Al6 Nb1 Ti1 (C2/m, monoclinic), +2% (100) biaxial strain by MACE-MPA-0 (machine-learned potential) -> volume 16.0 Å^3/atom
ZnV2O6 (C2), +1.5% biaxial strain in the (001) plane by DFT (PBEsol) (remark: doubtful) -> volume 13.6 Å^3/atom
Cd1 Se1 Te1 Zn1 (R3m, rhombohedral) by MACE-MPA-0 (machine-learned potential) -> volume 30.0 Å^3/atom
white tin (Sn), +3% (001) biaxial strain by TPSS -> volume 28.7 Å^3/atom [expt.: unstrained Sn (I41/amd): volume = 27.05 Å³/atom (diffraction)]